Computed values

| Compound | Symmetry | Case | Functional | Remark | Result | measured |
|---|---|---|---|---|---|---|
| trigonal TaCr3CN3 | P3m1 | -0.8% strain applied along the [0001] axis | PBEsol | - | calculated band gap 0.00 eV | - |
| HfSi7C8 | Pm | - | r²SCAN | doubtful | hole mass (harmonic mean over directions) 2.014 m_e | - |
| K2NiF4-type SnBa2O4 | - | -1.2% biaxial strain parallel to (001) | rigid-ion Morse (force field) | - | volume 16.1 Å³/atom | unstrained SnBa2O4 (I4/mmm): volume = 16.17 Å³/atom (diffraction) |
| NiAs-type MoN | P63/mmc | +2.25% biaxial strain parallel to (11-20) | WC | - | volume 10.2 Å³/atom | unstrained MoN (P63mc): volume = 10.01 Å³/atom (diffraction) |